## strontium monoxide (SrO), (001) film, approximately 13 Å thick, with Cd on the outermost Sr sites
HSE03 results
electron affinity: 4.84 eV

## wurtzite BP (P63mc), (10-10) surface, 5.5 Å film
DFT (LDA) results
electron affinity: 4.77 eV

## rhombohedral dibismuth triselenide (R-3m, no. 166), sheet, 3-layer slab
DFT (LDA) results
electron affinity: 5.48 eV

## rocksalt yttrium(III) nitride(0 0 1) surface, 9.8 Å thick film
DFT (LDA) results
electron affinity: 3.33 eV

## zirconium(IV) oxide (ZrO2), (100) film, roughly 8 angstroms thick
DFT-PBEsol results
electron affinity: 3.77 eV

## rock-salt SnSe (Fm-3m), (110) surface, 8.4 Å film
SCAN results
electron affinity: 3.80 eV
lab value: SnSe (orthorhombic (GeS-type, Pnma)): electron affinity = 4.03 eV ((100) face, photoemission plus optical absorption)

## ilmenite-type magnesium metastannate(11-20) surface, 5.2 Å thick film
PBE+D3 results
electron affinity: 4.77 eV

## monoclinic In2SeS (Cm, no. 8), sheet, 2-layer slab
PBEsol+D3(BJ) results
remark: doubtful
electron affinity: 4.61 eV

## SnPb3Se4, sheet
DFT-PBE results
remark: doubtful
electron affinity: 3.23 eV

## orthorhombic Cd3SeTe2(0 1 0) surface (Imm2, no. 44), 13.8 Å thick film
DFT-PBE results
electron affinity: 4.29 eV

## rhombohedral sodium yttrium sulfide (NaYS2) (R-3m, no. 166), (11-20) facet, 4.0 Å thick film
DFT (r2SCAN) results
electron affinity: 2.24 eV

## cubic SrF2 (Fm-3m), (111) surface, 13.2 Å film
DFT (r2SCAN) results
electron affinity: 0.87 eV